We ran PBE on a (001) slab of MgGeO3 (space group C2/m) (11.9 Å thick film) and found that its calculated E_g^dir is 2.632 eV. Experiment gives bulk MgGeO3 (Pbca) an optical gap of 5.68 eV (polycrystal, 295 K, diffuse reflectance).
We ran HSE06 on the (0001) surface of alpha-quartz GeO2 (space group P3221) (9.5 Å film) and found that its calculated E_g^dir is 5.246 eV. Experimentally, bulk GeO2 (hexagonal, quartz type, P3121) has a band gap of 6.6 eV.
When RuIn3 (space group P42/mnm) is calculated with r2SCAN, the calculated E_g^dir is 0.774 eV.
When hexagonal CdS is calculated with PBE0@PBE, the calculated E_g^dir is 2.825 eV. Experiment gives it a band gap of 2.5 eV (wurtzite, bulk).
We ran HSE06@PBE on Ga3P2As (space group Imm2) and found that its calculated E_g^dir is 2.226 eV.
When a (11-20) slab of SiSn (space group P3m1) (hydrogen-terminated film, 4.3 Å thick) is calculated with PBE, the calculated E_g^dir is 1.881 eV.
We ran LDA on CdCl2 (cadmium chloride) (space group R-3m) and found that its calculated E_g^dir is 3.298 eV. In the lab, CdCl2 (R-3m) shows a band gap of 6.4 eV (single crystal, near-normal-incidence reflectance).
When a (11-20) slab of HfSiC2 (space group R3m) (8.3 Å thick film) is calculated with PBE, the calculated E_g^dir is 0.838 eV.
When a (11-20) slab of GaAl4P5 (gallium aluminum phosphide) (space group R3m) (7.7 Å thick film) is calculated with r2SCAN, the calculated E_g^dir is 1.846 eV.
We ran rVV10 on a sheet of SnGeSe2 (space group Pmc21) (3 layers) and found that its calculated E_g^dir is 0.650 eV.
We ran PBE on a (11-20) slab of NaBiSe2 (sodium bismuth selenide) (space group R3m) (4.9 Å thick film) and found that its calculated E_g^dir is 1.471 eV.
We ran HSE06 on the (010) surface of TiSiO4 (space group Pmc21) (15.3 Å film) and found that its calculated E_g^dir is 4.717 eV.
When alpha-cristobalite SiO2 is calculated with PBEsol, the calculated E_g^dir is 6.027 eV. In the lab, SiO2 (P42/mnm) shows an optical gap of 8.75 eV (single crystal, 290 K, optical absorption threshold).
When SnGeBi4Te8 (space group C2/m) is calculated with HSE06, the calculated E_g^dir is 0.769 eV.
When a sheet of In2TeSe (space group Cm) (thickness 1 layer) is calculated with LDA, the calculated E_g^dir is 1.374 eV.
When the (010) surface of SnSiO4 (space group Cmmm) (6.4 Å film) is calculated with PBE0@PBE, the calculated E_g^dir is 4.355 eV.
We ran HSE06@PBE on Al2Ga3P4As (space group Imm2) and found that its calculated E_g^dir is 2.108 eV.
When a (110) slab of diaspore (HAlO2) (6.9 Å thick film) is calculated with PBEsol, the calculated E_g^dir is 3.408 eV.
When a sheet of O1-NiO2 (thickness 1 layer) is calculated with HSE06, the calculated E_g^dir is 3.188 eV.
When a (111) slab of vacancy-ordered double perovskite PdRb2Cl6 (space group Fm-3m) (11.4 Å thick film) is calculated with r2SCAN, the calculated E_g^dir is 1.626 eV.
We ran PBE on AlPO4 (space group I-4) and found that its calculated E_g^dir is 6.042 eV.
We ran PBEsol on a (110) slab of chalcopyrite AlAgS2 (9.9 Å thick film) and found that its calculated E_g^dir is 2.112 eV. Measurements on bulk AlAgS2 (chalcopyrite, I-42d) find a band gap of 3.13 eV.
When the (100) surface of TiWO5 (space group Pmn21) (7.6 Å film) is calculated with r2SCAN, the calculated E_g^dir is 2.708 eV.
We ran r2SCAN on a (100) slab of Na2TeO3 (space group Pma2) (10.6 Å thick film) and found that its calculated E_g^dir is 3.594 eV.